First-principles data

tetragonal BaFe2Si2 (space group I4/mmm), (100)-oriented surface, thickness t = 8.1 Å
functional: LDA
calculated band gap Eg: 0.00 eV

orthorhombic Zr2AuC (space group Cmcm), (001)-oriented surface, thickness t = 7.0 Å
functional: HSE
calculated band gap Eg: 0.00 eV

tetragonal Sc4ZrPd5 (space group P4/mmm), (110)-oriented surface, thickness t = 9.1 Å
functional: r²SCAN
calculated band gap Eg: 0.00 eV

TlBO3 (space group R-3c)
functional: PBE0@PBE
calculated band gap Eg: 2.95 eV

BeHg3S4 (space group P-43m)
functional: HSE
calculated band gap Eg: 1.44 eV

tetragonal SrNbIr (space group P4/nmm), (100)-oriented surface, thickness t = 6.8 Å
functional: r²SCAN+D3(BJ)
calculated band gap Eg: 0.00 eV

La2Ni (space group C2/m), (110) surface, 10.5 Å film
functional: r²SCAN
calculated band gap Eg: 0.00 eV

tetragonal La2Y4Sn3O2 (space group I4/mmm)
functional: MS1
calculated band gap Eg: 0.00 eV

orthorhombic CaNbIr2Zn (space group F222)
functional: LDA
calculated band gap Eg: 0.00 eV

triclinic InGa3PSb3 (space group P1), (010)-oriented surface, thickness t = 4.3 Å
functional: GGA-PBEsol
calculated band gap Eg: 1.17 eV

trigonal InSiTe3 (space group P-31m), 2D sheet, 1 layer thick
functional: HSE12s
calculated band gap Eg: 1.46 eV

orthorhombic Ti2GaSi3 (space group Amm2)
functional: GGA-PBEsol
calculated band gap Eg: 0.00 eV

hexagonal Ca2AgAuAs2 (space group P-6m2), (11-20)-oriented surface, thickness t = 8.8 Å
functional: HSE
calculated band gap Eg: 1.10 eV

Pd5AuSb (space group P4/mmm)
functional: r²SCAN
calculated band gap Eg: 0.00 eV

Sc3Cu4Si2 (space group P-62m), (10-10) surface, 11.0 Å film
functional: WC
calculated band gap Eg: 0.00 eV

Mg3N2 (space group P63/mmc), (10-10) surface, 12.0 Å film
functional: HSE12
calculated band gap Eg: 1.57 eV
observed: bulk Mg3N2 (anti-bixbyite, Ia-3): band gap = 2.8 eV

Ca6Pt5Ag, (010) film, about 7 Å thick ({110} on the underlying cubic axes), with Mg for the outermost Ca
functional: r²SCAN
calculated band gap Eg: 0.00 eV

half-Heusler LiMgN
functional: r²SCAN
calculated band gap Eg: 3.03 eV
observed: LiMgN (alloy, Fm-3m): band gap = 3.2 eV (photoacoustic spectroscopy)

tetragonal PdAuAgIn (space group I-4m2)
functional: HSE
calculated band gap Eg: 0.00 eV

LaCo2Ga5 (space group Immm)
functional: PBEsol+DMFT
calculated band gap Eg: 0.00 eV

InCrO3 (space group Pnma)
functional: PBEsol+DMFT
remark: not the ground state
calculated band gap Eg: 1.90 eV

tetragonal MgMnP (space group P4/nmm), (100)-oriented surface, thickness t = 7.4 Å
functional: HSE
calculated band gap Eg: 0.00 eV

tetragonal Sr4Mg3Ag (space group P4/mmm), (110)-oriented surface, thickness t = 11.4 Å
functional: HSE
calculated band gap Eg: 0.00 eV

orthorhombic CaMgV4O10 (space group Amm2)
functional: r²SCAN
calculated band gap Eg: 1.18 eV

orthorhombic Rh6CuAl5 (space group Cmmm), (010)-oriented surface, thickness t = 18.8 Å
functional: r²SCAN
calculated band gap Eg: 0.00 eV

tetragonal CaCuAs (space group I41md)
functional: HSEsol+SOC
calculated band gap Eg: 0.00 eV

Sr2AuBi (space group Fm-3m)
functional: HSE
calculated band gap Eg: 0.64 eV

tetragonal CaBi (space group P4/mmm), (110)-oriented surface, thickness t = 5.2 Å
functional: GGA-PBEsol
calculated band gap Eg: 0.00 eV

triclinic CoPt4Cu3 (space group P1)
functional: HSE
calculated band gap Eg: 0.00 eV

tetragonal HfTi3Pt18In2 (space group I4mm)
functional: r²SCAN
calculated band gap Eg: 0.00 eV

Rh2Pd (space group P-3m1), (0001) surface, 6.6 Å film
functional: HSE
calculated band gap Eg: 0.00 eV

tetragonal Ta2Nb5Pd (space group I4/mmm)
functional: r²SCAN-L
calculated band gap Eg: 0.00 eV